Calculated properties

AM05 gives BaMnSb2 (space group I4/mmm) (+0.75% uniaxial strain along [110]) a magnetic moment per atom of 0.00 μB per atom.
Experimentally, CoF3 (R-3c) has a volume of 12.09 Å³/atom (diffraction). RPBE gives rhombohedral cobalt(III) fluoride (space group R-3c) (remark: doubtful) an atomic volume of 12.2 Å3/atom.
PBEsol gives rhombohedral KCrSe2 (space group R-3m) a calculated band gap of 0.82 eV.
Experimentally, unstrained NaCuO (I4/mmm) has a = 8.861, c = 4.666 Å (diffraction). PBEsol gives tetragonal NaCuO (space group I4/mmm) (+2% biaxial strain in the (001) plane) a lattice parameter along the a axis of 8.924 Å, a cell length c of 4.641 Å, a density of 3.685 g/cm3, an average distance from each atom to its closest neighbor of 2.004 Å, a shortest Na–neighbor distance in the first coordination shell of 2.342 Å and a longest Na bond length in the first coordination shell of 2.427 Å.